PET-OMat-S (machine-learned potential) run on ZnNi2AgSc4 (R-3m) finished: c44 = 26.27 GPa, Hill-averaged Poisson ratio = 0.355, longitudinal acoustic velocity (polycrystalline average) = 4.777 km s⁻¹, v_t (polycrystal) = 2.263 km s⁻¹, Debye temperature Θ_D from the average sound velocity = 291.1 K
HSE06 hybrid DFT run on CuAl3W10Ti2 (Fmm2), (001)-plane biaxial strain: +4.5% finished: density of states N(E) averaged over approximately E_F ± 0.4 eV = 0.567 states/eV per atom, strain energy = 87.78 meV atom⁻¹, mean in-plane stress (negative in compression) = 19.07 GPa
PET-OMat-S (machine-learned potential) run on Cs2NaYbCl6 (Fm-3m), -1.2% biaxial strain in the (001) plane finished: V/N = 31 A^3/atom
SevenNet-l3i5 (machine-learned potential) run on ordered KRu2As1.5P0.5 (Amm2) (remark: without LO-TO splitting) finished: top zone-centre optical mode = 321 1/cm
DFT-LDA run on MnKSb (P4/nmm) finished: maximum spin magnetic moment on a single atom = 3.522 μB, MAE per atom (> 0 for easy axis) = 0.153 meV atom⁻¹, uniaxial magnetocrystalline anisotropy constant K_u (positive for easy axis) = 0.886 MJ/m³, orbital contribution to the magnetic moment of the most magnetic element = 0.055 μB; vs experiment: ordered moment = 4.1 μB (powder, for Mn, 11 K, neutron diffraction)
DFT-LDA run on PtCdBa (P4/nmm) (remark: doubtful) finished: density of states N(E) averaged over approximately E_F ± 0.2 eV = 0.312 states/eV per atom
MS0 run on TaSi2 (Pnma), on the lattice of MoSi2 finished: reflectivity at 589 nm = 37.28 %, real refractive index (589 nm) = 3.297, extinction coefficient k at 589 nm = 1.600, real refractive index (193 nm) = 2.511, extinction coefficient k at 193 nm = 3.486; vs experiment: unstrained TaSi2 (P6222): refractive index = 3.607
SCAN+rVV10 run on CuAlF6 (P-3), -2.4% biaxial strain in the (0001) plane finished: net magnetization = 0.2 μB/atom
r2SCAN meta-GGA run on Ca2CuO2Cl2 (I4/mmm) finished: heat of formation = -2.3 eV/atom
PET-OMat-S+D3(BJ) (machine-learned potential) run on C3H12AlN (R3m), under an applied pressure of 1 GPa finished: V/N = 9 A^3/atom
PET-OMat-S (machine-learned potential) run on ordered BaMg0.5Hg0.5O2 (P2/m) finished: V/N = 24 A^3/atom
SCAN run on Au3La3AsP2H3 (R3) finished: calculated direct gap E_g,dir = 0.684 eV